Simulation summary

| compound | space group | case | functional | remark | result | measured |
|---|---|---|---|---|---|---|
| TiMoN$_2$ | P$\bar{3}$m1 | - | r2SCAN | doubtful | mean density of states in a window of roughly ±0.2 eV centred on E$_F$ 0.273 states/eV per atom | - |
| LiSbZr2O6 | P4/mmm | - | PBE | without LO-TO splitting | highest phonon wavenumber at q = 0 (without LO–TO splitting) 761 1/cm | - |
| Ge$_2$Ga$_2$Se$_5$ | P$\bar{3}$m1 | - | r2SCAN+rVV10 | - | mean density of states in a window of roughly ±0.2 eV centred on E$_F$ 0.150 states/eV per atom | - |
| In$_4$Br$_7$ | R$\bar{3}$m | - | LDA | - | cell volume per atom 32 A^3/atom | volume 35.09 Å³/atom (diffraction) |
| Sb2SeTe2 | - | sheet, -1.5% uniaxial strain along a shortest lattice vector | WC | - | electron band mass 0.11 m_e | - |
| MnFeNi2 | P4/mmm | - | LDA | - | mean density of states in a window of roughly ±0.2 eV centred on E$_F$ 0.945 states/eV per atom; ⟨v$_F$⟩ 3.077 10⁵ m/s; spin polarization near E$_F$ -31.77 %; largest local magnetic moment (spin contribution) 3.093 μ_B | - |
| PtCu$_2$Al$_3$ | Fmm2 | under 1.5 GPa pressure | EAM (force field) | - | cell volume per atom 14 A^3/atom | - |
| TiNbO$_4$ | I$\bar{4}$m2 | - | PBE | - | magnetic moment 0.1 μB/atom | - |
| VW$_2$NbS$_8$ | P3m1 | ε$_{biax}$ = +1.5% in the (0001) plane | PBE+D3(BJ) | doubtful: the average over energy may be far from the value at the Fermi level itself, and can even change the other way | mean density of states in a window of roughly ±0.4 eV centred on E$_F$ 0.306 states/eV per atom; spin polarization near E$_F$ -16.09 % | - |
| YGaO3 | R32 | - | SevenNet-l3i5+D3(BJ) (machine-learned potential) | - | ΔH$_f$ -2.6 eV/atom | - |
| HfO$_2$ | - | 2D sheet, isotropic in-plane strain of +2.4% | WC | - | ionization energy 7.9 eV | - |
| MnTiO4 | Cmmm | - | LDA | - | longest center-to-vertex distance in the O coordination polyhedron 1.971 angstrom | - |
| ZrSnS$_4$ | P$\bar{4}$m2 | - | MACE-MPA-0 (machine-learned potential) | - | ΔH$_f$ -0.7 eV/atom | - |
| Co$_2$Al$_{13}$Cd | Amm2 | ε$_{biax}$ = +1% in the (001) plane | CHGNet 0.3.0 (machine-learned potential) | doubtful: it relaxed to a cell whose proportions differ from the given one's by over 8% | cell volume per atom 17 A^3/atom | - |
| β-InSe | - | under 1.5 GPa pressure | HSE06 | - | theoretical band-gap energy 1.1 eV | InSe (P63/mmc) at ambient pressure: band gap 1.34 eV (12 K, photoluminescence) |
| L12 PdAu$_3$ | Pm$\bar{3}$m | - | PBE | - | cell volume per atom 17 A^3/atom | - |
| ordered Hf$_{0.25}$Zr$_{0.75}$O$_2$ | R$\bar{3}$m | - | SevenNet-0 (machine-learned potential) | - | cell volume per atom 11 A^3/atom | - |
| ScBN$_2$ | R32 | - | LDA | - | cell volume per atom 11 A^3/atom | - |
| ordered WS$_{1.5}$Se$_{0.5}$ | Cm | ε$_{biax}$ = +2% in the (100) plane | GFN1-xTB (tight binding) | - | cell volume per atom 18 A^3/atom | - |
| GeSi3O8 | P-4 | +1.5% biaxial strain in the (001) plane | rigid-ion Morse (force field) | doubtful | energy relative to the unstrained structure 2.905 meV per atom; average in-plane stress (tensile positive) 1.722 GPa | - |
| NaOH | R3m | - | GW (G0W0 from PBEsol) | - | theoretical smallest direct gap 6.391 eV | - |
| Pb3C2Ge | I-4m2 | - | PET-OMAD-S (machine-learned potential) | - | C$_{44}$ 35.39 GPa; Poisson's ratio (Voigt–Reuss–Hill average) 0.311; longitudinal acoustic velocity (polycrystalline average) 3.353 km s⁻¹; transverse sound velocity v$_t$ of the polycrystalline aggregate 1.755 km s⁻¹; Θ$_D$ (elastic) 207.8 K | - |
| MgSO$_4$ | Cmcm | - | PBEsol | - | electron band mass 0.50 m_e | - |
| InS | R3m | at the lattice parameters of InSe | r2SCAN+D3(BJ) | - | theoretical smallest direct gap 0.878 eV | unstrained InS (orthorhombic, Pnnm): smallest direct gap 2.58 eV (single crystal, 10 K, optical absorption) |
| RhAgCuIn | Pmmm | - | AM05 | - | cell volume per atom 15 A^3/atom | - |
| ordered Si$_{0.5}$Ge$_{0.5}$ | R$\bar{3}$m | uniaxial strain ε = +1% along [11$\bar{2}$0] | PBE | - | lowest Γ-point phonon frequency excluding acoustic modes (imaginary reported as negative) 83.61 1/cm | - |
| Cs2IBr | Fm-3m | - | PBEsol | - | low-frequency dielectric constant 9 | - |
| bcc Sn | Im-3m | at 0.5 GPa | PET-MAD-S 1.6 (machine-learned potential) | - | cell volume per atom 26 A^3/atom | Sn (I41/amd) at ambient pressure: volume 27.06 Å³/atom (298 K, diffraction) |
| CoAg2Al5 | P-3m1 | - | PET-OMat-S (machine-learned potential) | - | ΔH$_f$ -0.1 eV/atom | - |
| half-Heusler YPdBi | - | uniaxial strain ε = +3% along [110] | PET-MAD-S 1.6 (machine-learned potential) | - | lowest Γ-point phonon frequency excluding acoustic modes (imaginary reported as negative) 115.9 1/cm | - |
| tetragonal GeO$_2$ | - | ε$_{biax}$ = +2.4% in the (001) plane | MACE-MPA-0 (machine-learned potential) | - | energy relative to the unstrained structure 10.02 meV per atom; average in-plane stress (tensile positive) 6.396 GPa | - |
| Nb$_2$VN$_3$ | P$\bar{3}$m1 | - | PW91 | - | mean density of states in a window of roughly ±0.2 eV centred on E$_F$ 0.608 states/eV per atom | - |